Task: estimate the r²SCAN result for SrSnS2 (P2_1/m).
Answer: atomic volume 27 Å3/atom

Task: estimate the r2SCAN+SOC result for BaZnGeSi2 (I-4m2).
Answer: theoretical band gap Eg 0.0 eV

Q: What does PET-OMAD-S (machine-learned potential) give for ZrTe2 (C2/m)?
A: The shear modulus (VRH average) is 27.38 GPa, the Young's modulus (Voigt–Reuss–Hill average) is 66.75 GPa, the ν_VRH is 0.219, the isotropic aggregate VP is 3.391 km s⁻¹, the polycrystalline transverse sound velocity is 2.034 km s⁻¹ and the Debye temperature derived from elastic moduli is 218.1 K.

Q: What does HSE give for In2S2Se (Immm)?
A: The mass per unit volume is 5.021 g/cm³, the mean distance to the closest neighbouring atom is 2.609 Å, the lattice constant a is 3.809 Å, the b-axis lattice constant is 5.336 Å, the lattice constant c is 12.13 Å and the avg. NN distance at the In site (6 neighbors) is 2.673 Å.

Q: What does MACE-MPA-0 (machine-learned potential) give for TaAgGa2 (P4/mmm)?
A: The min. optical phonon freq. at Γ (imag. as negative) is 90.46 cm⁻¹.

Task: estimate the GGA-PBEsol result for Al4BAs3Sb2 (R3m).
Answer: min. optical phonon freq. at Γ (imag. as negative) 37.73 cm⁻¹

Task: estimate the SG4 result for SnTe (Cmc2_1).
Answer: theoretical minimum direct band gap 0.708 eV
In the lab, SnTe (Fm-3m) shows a band gap of 0.2 eV.

Q: What does HSE give for NaRhTe2 (R3m)?
A: The formation enthalpy is -0.8 eV atom⁻¹.

Task: estimate the GGA-PBEsol result for B2NP (P-4m2).
Answer: C33 504.9 GPa, C44 248.6 GPa, ν_VRH 0.146, Vickers hardness predicted by an empirical model 32.43 GPa, isotropic aggregate VP 12.71 km s⁻¹ and polycrystalline transverse sound velocity 8.178 km s⁻¹

Q: What does HSE give for Bi2OTe2 (Cmc2_1)?
A: The theoretical minimum direct band gap is 1.340 eV.

Task: estimate the r²SCAN result for AuSnSb (P3m1).
Answer: min. optical phonon freq. at Γ (imag. as negative) 85.15 cm⁻¹

Task: estimate the r²SCAN result for CdY2O4 (Cmcm).
Answer: theoretical band gap Eg 3.4 eV

Task: estimate the EV93 result for Ba2SrO3 (P-3m1).
Answer: average high-frequency dielectric constant 3.920, n∞ (orientational average) 1.980 and ne − no 0.001

Task: estimate the HSE result for GaAl6P4As3 (R3m) (+2% biaxial strain in the (11-20) plane).
Answer: theoretical minimum direct band gap 2.264 eV

Task: estimate the LDA result for Sr2Mn4PbGe3 (Amm2).
Answer: electronic DOS in a window of about ±0.2 eV centered on the Fermi energy 0.515 states/eV per atom, near-EF spin polarization 1.99 % and largest atomic spin magnetic moment 2.038 μB

Task: estimate the LDA result for CaSnPbTe3 (Imm2).
Answer: atomic volume 31 Å3/atom